DFT results

According to r²SCAN, ScAl3N4 (Pm-3m) (at 4 GPa) has a wavenumber of the lowest-lying optical phonon at the Brillouin zone centre (negative if imaginary) of 265.8 cm-1, an average ε∞ of 5.925, a long-wavelength index of refraction (isotropic average) of 2.434 and a birefringence (ne − no) of 0.000.

At the MACE-MPA-0 (machine-learned potential) level, gamma-TaNO (-1.6% uniaxial strain parallel to [100]) shows an average volume per atom of 14 Å^3/atom. Measurements on unstrained TaNO (C2/m) find a volume of 13.51 Å³/atom (diffraction).

At the WC level, orthorhombic platinum monosilicide (Pnma, No. 62) (-1% uniaxial strain parallel to [010]) shows an average DOS within approximately ±0.2 eV of the Fermi level of 0.239 states/eV per atom.

At the GGA-PBE level, ZrSiO4 (I-4m2) (remark: without LO-TO splitting) shows a highest Γ-point phonon frequency of 759 cm-1. Experiment gives ZrSiO4 (zircon, tetragonal, I41/amd) a highest zone-centre phonon of 1008 cm⁻¹ (Raman spectroscopy).

According to GW (G₀W₀@PBE), Ge1 O4 Ti1 (Pmmm, No. 47) (+2% uniaxial strain parallel to [100]) has a computed VBM–CBM gap of 2.7 eV.

At the PBE0@PBE level, Ge2 N4 Si1 (P21/m, No. 11) shows a computed minimum direct energy gap of 4.800 eV.

At the GGA-PBEsol level, K3Li3PAs (R3m) (+1.6% biaxial strain in the (0001) plane, other dimensions held) shows a ⟨dNN⟩ of 2.786 angstrom, a shortest K nearest-neighbour distance of 3.234 angstrom and a longest K–X distance (X = first-shell neighbor) of 4.026 angstrom.

At the MACE-MPA-0 (machine-learned potential) level, HfMoCN (P3m1) (remark: doubtful: it relaxed to a cell whose proportions differ from the given one's by over 8%) shows a Voigt–Reuss–Hill shear modulus of 128.1 GPa, an E_VRH of 327.7 GPa, an elastic stiffness constant C11 of 474.6 GPa, an elastic stiffness constant C12 of 182.6 GPa, an elastic stiffness constant C13 of 139.5 GPa and an elastic stiffness constant C33 of 375.9 GPa.

At the GGA-PBE level, Al1 Ru2 Ta1 (P4/mmm, No. 123) shows an elastic stiffness constant C13 of 138.1 GPa, an elastic stiffness constant C33 of 417.5 GPa, an elastic stiffness constant C44 of 108.2 GPa, a ν (Hill average) of 0.276, an isotropic aggregate VP of 5.817 km s⁻¹ and a polycrystalline shear wave velocity of 3.234 km s⁻¹.

At the GGA-PBEsol level, cadmium selenite (Pnma, No. 62) (+2.4% biaxial strain parallel to (010)) shows a longest Se–X distance (X = first-shell neighbor) of 1.740 angstrom and a (010) out-of-plane strain of -2.788 %.

According to GGA-PBEsol, Mo1 Ta1 W2 (P2/m, No. 10) (+0.75% biaxial strain parallel to (001)) has a lattice constant a of 2.777 angstrom, a cell length b of 4.527 angstrom, a c lattice constant of 5.220 angstrom, a mass per unit volume of 16.59 g/cm^3, a ⟨dNN⟩ of 2.723 angstrom and a shortest Mo nearest-neighbour distance of 2.724 angstrom.

According to GGA-PBE, Ge4 Pb1 Si3 (Amm2, No. 38) (shear strain of +4.5% between the [001] and [010] directions) has a ⟨dNN⟩ of 2.455 angstrom, a shortest Si nearest-neighbour distance of 2.382 angstrom and a longest Si–X distance (X = first-shell neighbor) of 2.578 angstrom.

According to GGA-PBEsol, As1 Li6 N1 (P-6m2, No. 187) has a mass per unit volume of 2.215 g/cm^3, a ⟨dNN⟩ of 2.195 angstrom, a lattice constant a of 4.014 angstrom, a c lattice constant of 7.015 angstrom and a mean bond length between the As site and its 5 nearest neighbours of 2.361 angstrom.

According to r²SCAN, D022 titanium trialuminide (under 6 GPa pressure) has an average DOS within approximately ±0.2 eV of the Fermi level of 0.384 states/eV per atom and a mean Fermi velocity ⟨vF⟩ of 5.144 10⁵ m/s.

At the GW (G₀W₀@PBEsol) level, lanthanum aluminum oxide (I4/mcm, No. 140) shows a computed VBM–CBM gap of 5.0 eV. Experimentally, LaAlO3 (R-3c) has a band gap of 5.6 eV (single crystal, optical measurement).

According to GGA-PBE, B31 nickel monosilicide has an average volume per atom of 12 Å^3/atom. As measured, it has a volume of 12.10 Å³/atom (diffraction).

According to GGA-PBEsol, Na1 P1 Zn1 (P4/nmm, No. 129) (-1.5% uniaxial strain parallel to [001]) has an average volume per atom of 18 Å^3/atom.

At the GGA-PBEsol level, Cr2 Cu1 K3 O8 (P-3m1, No. 164) (remark: doubtful) shows an orientationally averaged effective hole mass (harmonic average) of 5.892 m0.

At the MACE-MPA-0 (machine-learned potential) level, CuPt-ordered InGaAs2 (R3m, No. 160) (-2% biaxial strain parallel to (0001)) shows a strain energy per atom of 7.550 meV per atom and an average in-plane normal stress (+ tensile, − compressive) of -2.322 GPa.

At the GGA-PBEsol level, Al1 As2 Ga1 (Cm, No. 8) (ε_biax = +1.6% in the (100) plane, all other strains zero) shows a ⟨dNN⟩ of 2.485 angstrom, a shortest Al nearest-neighbour distance of 2.482 angstrom and a longest Al–X distance (X = first-shell neighbor) of 2.488 angstrom.

At the GGA-PBEsol level, RuNi (R-3m) shows a lattice constant a of 2.588 angstrom, a c lattice constant of 12.45 angstrom, a mass per unit volume of 11.02 g/cm^3 and a ⟨dNN⟩ of 2.557 angstrom.

According to GGA-PBE, LuAl3O6 (R3) has an electron effective mass of 0.38 m0.

At the GGA-PBE level, Al3InN4 (P-43m) (remark: without LO-TO splitting) shows a highest Γ-point phonon frequency of 664 cm-1.

According to AM05, Pt5Te4 (P21/c) (remark: doubtful: it includes the strain energy of another functional's geometry) has a ΔEf of -0.2 eV/atom.

According to r²SCAN, iron monosilicide (F-43m, No. 216) has a net magnetic moment μ of 1.1 μB/atom. Experimentally, FeSi (phase not stated) has a saturation moment per atom of 0.1 μB (5 K, disordered alloy, per Fe atom, magnetisation measurements).

At the PET-MAD-S 1.6 (machine-learned potential) level, Cl3 P1 Y2 (P4/mmm, No. 123) (-1.5% biaxial strain parallel to (100)) shows a strain energy per atom of 6.624 meV per atom and an average in-plane normal stress (+ tensile, − compressive) of -2.715 GPa.

According to GGA-PBE, caesium selenide (P63/mmc, No. 194) (under 0.5 GPa pressure) has an average volume per atom of 42 Å^3/atom.

At the GFN1-xTB (tight binding) level, In5AlP6 (P3m1) shows a bulk modulus of 68 GPa.

At the PBE+U level, Cs1 F2 O2 V1 (Pnma, No. 62) shows a maximum local spin moment of 0.000 Bohr magnetons.

According to GGA-PBE, YSc2In2N5 (Imm2) (+0.5% uniaxial strain along [100]) has a strain energy per atom of 0.318 meV per atom and a σ (uniaxial, tension positive) of 1.476 GPa.

According to HSE, Ga1 In1 Sc2 Se6 (R3, No. 146) (+1% biaxial strain parallel to (0001)) has a computed VBM–CBM gap of 1.6 eV.

At the r²SCAN level, N3 Nb1 V1 Zr1 (Fmm2, No. 42) (remark: doubtful: it includes the strain energy of another functional's geometry) shows a ΔEf of -1.4 eV/atom.